Simulation summary

According to r2SCAN, LiN2Nb (I-42d, no. 122) has a formation energy per atom of -1.05 eV atom⁻¹.
At the AMSET without the carriers' screening of phonons (r2SCAN's bands fitted to HSE06's, with spin-orbit coupling) level, I2Sb2SnZn2 (P-4m2, no. 115) (temperature: 600, bands: hse06, carriers: electrons, doping: 19) shows an n-type Seebeck coefficient S (10¹⁹ cm⁻³, 600 K, AMSET) of -180 μV/K, a maximum n-type power factor at 600 K (AMSET) of 3.9 μW/(cm K²), an AMSET power factor at 600 K and optimal electron doping along the most favourable axis of 4.6 μW/(cm K²), an n-type power factor anisotropy at 600 K (AMSET, best-axis peak over worst-axis value at the same doping) of 1.9 and a zT_max (n-type, 600 K, assumed κ_lat) of 0.21.
At the phonons alone in r2SCAN, at 300 K level, BeSiTi (P63/mmc, no. 194) shows an electronic mean free path ℓ at room temperature calculated with r²SCAN of 16.5 nm.
At the r2SCAN level, Ga12MnY4 (Im-3m, no. 229) shows a largest local moment of 2.95 μ_B, a magnetisation μ_0M of 0.09 T, an abs((N_↑ − N_↓)/(N_↑ + N_↓)) at E_F of 12 % and an energy by which FM order is favored over the best competing order of 20 meV per magnetic atom.
At the HSE06 level, AlSiCN (R3m) shows a calculated minimum direct energy gap of 3.47 eV.
At the r2SCAN+U level, alpha-Cr2O3 shows a frequency of the lowest Γ-point optical mode of 259 1/cm.
At the r2SCAN level, the (1 3 1) surface plane of ordered In0.5GaAl0.5BiSb (Fmm2, no. 42) shows a γ_surf of 0.50 J m⁻².
According to r2SCAN, Cu11GeS15Zn3 (Cm, no. 8) has a calculated band gap of 0.00 eV.
According to r2SCAN, Si3Ta4W (I4/mcm, no. 140) has a V/N of 15.5 A^3/atom.
At the r2SCAN level, Hf2O16Ta2ZnZr3 (P1, no. 1) shows a calculated density of 8.38 g/cm^3, a ΔE vs. competing phases of 44 meV/atom and an E_coh of 7.22 eV atom⁻¹.
According to r2SCAN+U+rVV10, F8GeV (Pmna, no. 53) (temperature: 300) (remark: without scattering by spins) has a largest principal value of the r2SCAN+U+vdW lattice thermal conductivity tensor at room temperature of 8.1 W/mK, a κ_l,avg (300 K, isotopically pure, BTE, r²SCAN+U) of 4.86 W/mK, a r2SCAN+U phonon thermal conductivity in the a direction at room temperature from Boltzmann transport theory of 8.06 W/mK, a lattice thermal conductivity along the b axis at room temperature (BTE, r2SCAN+U) of 0.98 W/mK and a lattice thermal conductivity along the c axis at room temperature (BTE, r2SCAN+U) of 5.50 W/mK.
According to r2SCAN+U, Cu2O5Sr2 (Pnma, no. 62) has a total magnetic moment per atom of 0.00 μB per atom.
At the r2SCAN+rVV10 level, As4Ga2In2TeZn (P1, no. 1) shows a total magnetic moment per atom of 0.00 μB per atom.
According to r2SCAN, the (4 1 0) surface plane of K4PtRb4 (I4/m, no. 87) has a vacuum work function of 2.25 eV.
According to r2SCANh, LiO4TaZn (P4322, no. 95) has a calculated band gap of 4.88 eV.
According to Boltzmann equation in r2SCAN, BiCu3La3Sb3 (C2, no. 5) has a ratio of coherence conductivity κ_c to total lattice thermal conductivity κ_L at room temperature (BTE with the r2SCAN functional) of 8.49 %, a highest-to-lowest directional ratio of lattice thermal conductivity κ_l at room temperature obtained by solving the BTE with r2SCAN force constants of 1.07, a κ_lat along the lowest-conductivity axis (T = 300 K, BTE, r²SCAN) of 2.10 W/mK, a mean ratio of phonon line width to phonon frequency at room temperature (DFT-BTE, r2SCAN) of 1.08 % and a lattice thermal conductivity (κ_xx + κ_yy + κ_zz)/3 at room temperature (r2SCAN, BTE) of 2.18 W/mK.
According to r2SCAN, NaO5PTi (Pnma, no. 62) has a total magnetic moment per atom of 0.00 μB per atom.
At the HSE06 level, ordered Mg0.5Zn0.5GeAs2 (P2221, no. 17) shows a calculated band gap of 0.00 eV.
At the r2SCAN level, BN2O6P3 (C2, no. 5) shows a shear modulus μ of 62 GPa and an elastic modulus of 138 GPa.
At the r2SCAN, of the electrons alone, at long wavelengths level, Hg3MoO4 (C2/c, no. 15) shows a n_max − n_min of 1.370 and a refractive index of 2.789.
At the r2SCAN level, CuIn8Mo2 (P4/mmm, no. 123) shows a formation energy per atom of -0.04 eV atom⁻¹.
At the LDA level, CaLiZn12 (Fm-3c, no. 226) shows a formation energy per atom of -0.22 eV atom⁻¹.
According to r2SCAN, the (11-21) surface of RbZn2Sb2 (P-3m1) has a γ_surf of 0.22 J m⁻².
At the r2SCAN level, BaSbTe3 (P212121, no. 19) shows a V/N of 36.9 A^3/atom. Measurements on it find a volume of 35.51 Å³/atom (diffraction).
According to rev-vdW-DF2, PbBiAsS (R3m) has a V/N of 27.6 A^3/atom.
At the PBEsol level, D8m Mo5Si3 shows a shear modulus μ of 88 GPa and an elastic modulus of 236 GPa. Experimentally, it has a shear modulus of 126 GPa (single crystal, average of single-crystal elastic constants) and a Young's modulus of 323 GPa.
According to r2SCAN+rVV10, Bi4InS7 (Cm, no. 8) has a bulk modulus K of 42 GPa.
At the r2SCAN level, the (0001) surface plane of CoNiSi4 (R-3m, no. 166) (spin-unpolarized) shows a γ_surf of 1.50 J m⁻².
According to r2SCAN+rVV10, CaHf3S6 (C2/m, no. 12) has a shear modulus μ of 39 GPa and an elastic modulus of 96 GPa.
According to Boltzmann equation in PET-OMat, on a structure that the potential relaxed and DFT didn't, F6MgV2 (C2/m, no. 12) (temperature: 300) has a wave-like tunneling fraction of κ_L at room temperature from the Boltzmann transport equation with a machine learning potential of 2.95 %, a four-phonon scattering fraction for heat-carrying phonons at room temperature (BTE, MLIP) of 9.4 %, a Λ at κ_cum/κ_L = 0.5 (MLP-based phonon BTE, 300 K) of 20.0 nm, a phonon thermal conductivity along a at room temperature from the BTE with MLIP force constants of 9.40 W/mK, a lattice thermal conductivity κ_b at room temperature from BTE calculations with an ML potential of 18.91 W/mK and a c-axis κ_lat at room temperature from Boltzmann transport with a machine-learned force field of 7.11 W/mK.
According to HSE06, with r2SCAN's spin-orbit correction, CaGa2Ge2As2 (R-3m) (wavelength: 850, thickness: 1000, diameter: 20, bias: 1, gap: HSE06, bands: hse06) has a calculated photodiode E_g of 0.55 eV.
According to r2SCAN+rVV10, AuC4K5N4 (R3m, no. 160) has a V/N of 24.2 A^3/atom.